Crystal  Symmetry  Case  Theory  Remark  Result  lab value
V3WTi2C6  P-3m1  -  MS1  -  density of states within about 0.4 eV of the Fermi level 0.423 states/eV per atom  -
monoclinic Mg3Nb2S8  No. 12  -  r2SCAN  -  hole mass (harmonic mean over directions) 1.092 m_e  -
rhombohedral NaYSSe  No. 160  -  r2SCAN  -  formation energy -2.08 eV per atom  -
tetragonal MnFeNi4Ga2  No. 123  -  LDA  without LO-TO splitting  highest zone-center phonon frequency 297 cm⁻¹  -
orthorhombic Pb3ZnHg2Te6  No. 65  -  BLYP  -  density of states within about 0.4 eV of the Fermi level 0.354 states/eV per atom  -
monoclinic TiNb4  No. 12  ε_[100] = -0.8%, uniaxial  r2SCAN  -  density of states within about 0.2 eV of the Fermi level 1.373 states/eV per atom; energy relative to the unstrained cell 0.554 meV/atom; uniaxial stress, positive in tension -1.024 GPa  -
trigonal NbMo3Se6Te2  No. 156  (0001)-plane biaxial strain: -0.8%  r2SCAN+D3(BJ)  -  lattice constant a 3.371 Å; lattice constant c 26.50 Å; density 7.068 g/cm³; mean distance to the nearest neighbour 2.573 Å; shortest distance from Mo to its first shell of neighbours 2.528 Å; longest distance from Mo to its first shell of neighbours 2.703 Å  -
Sc2Ti6AsP3  Amm2  -  PBEsol  -  formation energy -1.11 eV per atom  -
δ-gallium(II) selenide  -  [1-100]–[11-20] shear strain: +4.5%  GAM  -  hole mass (harmonic mean over directions) 0.277 m_e  GaSe (P63mc): hole mass = 1.17 m_e (film, 3 layers, in the basal plane, room-temperature ARPES)
Ge9Sn  I-4  +1.6% biaxial strain in the (001) plane  PBEsol  -  density of states within about 0.2 eV of the Fermi level 0.024 states/eV per atom; energy relative to the unstrained cell 4.125 meV/atom; mean in-plane stress, positive in tension 1.734 GPa  -
trigonal Ge2Ga2Te5  No. 164  (0001)-plane biaxial strain: -1%  r2SCAN+rVV10  -  strain normal to the (0001) plane 1.153 %  -
orthorhombic Cu2In3Bi  No. 42  -  PET-OMat-S (machine-learned potential)  without LO-TO splitting  highest zone-center phonon frequency 138 cm⁻¹  -